First-principles data

crystal	space group	system	method	net magnetization [μ_B/atom]	observed
Mn6ZnSnC2	P4/mmm	-	WC	0.81	MnSn0.166667Zn0.166667C0.333333 (alloy, Pm-3m): saturation moment per atom = 0.192 μB (1.8 K, isothermal magnetization M(H))
KBaFe<sub>4</sub>As<sub>4</sub>	C2/m, monoclinic	+0.75% biaxial strain in the (100) plane	GGA-PBEsol	0.16	-